BeSO4 (space group F-43m) by MACE-MPA-0 (machine-learned potential) (remark: without LO-TO splitting) => top zone-centre optical mode 1146 cm^-1
ScCd3C (space group Pm-3m) by LDA => bulk modulus B_0 85 GPa
AgGa (space group Cmmm) by PBE => mean atomic volume 18.0 Å³ per atom [expt.: AgGa (Pm-3m): volume = 15.94 Å³/atom (diffraction)]
Pd2InSb (space group P4/mmm) by PET-OMat-S (machine-learned potential) => bulk modulus B_0 104 GPa
AuBr (space group P63mc) by MACE-MPA-0 (machine-learned potential) (remark: doubtful: it includes the strain energy of another functional's geometry) => E_form 0.01 eV per atom [expt.: AuBr (phase not stated): formation enthalpy = -3.4 kcal/mol (298 K)]
Ta2TiC2 (space group R-3m) by PET-OMat-S (machine-learned potential) => stiffness matrix element C44 120.1 GPa, Poisson's ratio ν_H in the Hill approximation 0.260, polycrystalline longitudinal sound velocity 6.008 km/s, transverse sound velocity v_t of the polycrystalline aggregate 3.419 km/s, Debye temperature (elastic) 487.4 K
stishovite (SiO2), shear strain of +3.6% between the [100] and [001] directions by PBE => computed minimum direct band gap 5.484 eV [expt.: unstrained SiO2 (P42/mnm): optical gap = 8.75 eV (single crystal, 290 K, optical absorption threshold)]
HfTaC2 (space group P2/m), P2/m order by PET-MAD-S 1.6 (machine-learned potential) => mean atomic volume 11.7 Å³ per atom
B1 ZrN, under biaxial strain of +3% in the (110) plane by vdW-DF (remark: without LO-TO splitting) => top zone-centre optical mode 440 cm^-1
Ti2SiGeN4O2 (space group P1), under biaxial strain of -1% in the (001) plane by MACE-MPA-0 (machine-learned potential) => mean atomic volume 15.0 Å³ per atom
Cd2In3GaO8 (space group R-3m), under biaxial strain of +1.6% in the (0001) plane by MACE-MPA-0 (machine-learned potential) => energy relative to the unstrained structure 5.202 meV/atom, average in-plane normal stress (+ tensile, − compressive) 3.698 GPa
In2AlN3 (space group P-3m1), under an applied pressure of 8 GPa by GLLB-SC (remark: doubtful) => harmonic mean of the directional hole effective masses 0.735 m_0
MoVP2I2 (space group P-6m2) by r2SCAN (remark: doubtful) => total magnetic moment per atom 0.50 Bohr magnetons per atom
InScN2 (space group P3m1), cell parameters taken from InAlN2 by LAK => m_e* 0.30 m_0
CdSb-type ZnSb, under an applied pressure of 2 GPa by PET-OMat-S (machine-learned potential) => mean atomic volume 24.3 Å³ per atom [expt.: ZnSb (Pbca) at ambient pressure: volume = 24.41 Å³/atom (diffraction)]
CrOBr, freestanding sheet, cell parameters taken from CrOCl by PBEsol => average nearest-neighbor distance ⟨d_NN⟩ 2.123 Å, separation of the outermost nuclei along the surface normal 5.397 Å, average distance from the Br site to its 2 nearest neighbors 2.441 Å
ZnTiO3 (space group R-3c) by PBEsol (remark: doubtful) => m_e* 1.06 m_0
CuAl3 (space group Cmmm) by PBEsol => mean atomic volume 14.8 Å³ per atom
Rb2NbPAs (space group Immm), on the lattice of Rb2VPAs by PBEsol => average nearest-neighbor distance ⟨d_NN⟩ 2.744 Å, average distance from the Nb site to its 4 nearest neighbors 2.406 Å
AgGaTe2 (space group Ama2) by PBE+D3(BJ) => DOS within ~0.4 eV of E_F 0.181 states/eV per atom, relative energy E_rel (reference: I-42d ordering) 49.66 meV/atom
Cs2FeP2O7 (space group Cc) by PBE+U => lattice parameter a 7.617 Å, b-axis length 13.23 Å, c-axis length 10.28 Å, interaxial angle β in the conventional cell 110.7 degrees
InS, freestanding sheet, uniaxial Δa/a_0 = +2.4%, with a the shortest lattice vector by HSE06 => ionization potential 6.86 eV
rock-salt VH by PBEsol (remark: without LO-TO splitting) => top zone-centre optical mode 1044 cm^-1
ZrNb3Si4 (space group Pm) by LAK => computed electronic band gap 0.00 eV
B2 MnZn, (001) in-plane biaxial strain of +1.6%, no out-of-plane cell relaxation by PBE => DOS within ~0.4 eV of E_F 0.602 states/eV per atom, frequency of the highest optical mode at Γ in the computed cell 225.5 cm^-1, largest single-site spin moment (m_max) 3.406 Bohr magnetons, energy relative to the unstrained structure 4.037 meV/atom, average in-plane normal stress (+ tensile, − compressive) 2.848 GPa [expt.: unstrained Mn0.50Zn0.50 (alloy, β1, CsCl type, Pm-3m): ordered moment = 3.4 μB (for Mn, canted, total Mn moment, neutron diffraction)]
Mg4H7F (space group Amm2) by LDA => m_e* 0.44 m_0
LiRu6P4 (space group P-6m2) by r2SCAN => DOS within ~0.4 eV of E_F 0.560 states/eV per atom
cubic perovskite CsGeBr3 by r2SCAN => computed minimum direct band gap 0.749 eV
CdS (space group F-43m), cell parameters taken from CdSe by RPBE+SOC => computed minimum direct band gap 0.880 eV [expt.: unstrained CdS (greenockite, P63mc): band gap = 2.4 eV]
Ge5SiN8 (space group F-43m) by PBE0@PBE => computed minimum direct band gap 3.888 eV
GaAlPSb (space group R3m) by HSE06@PBE => computed minimum direct band gap 0.909 eV
Sc3C2Br (space group P-3m1) by r2SCAN (remark: doubtful) => harmonic mean of the directional hole effective masses 0.721 m_0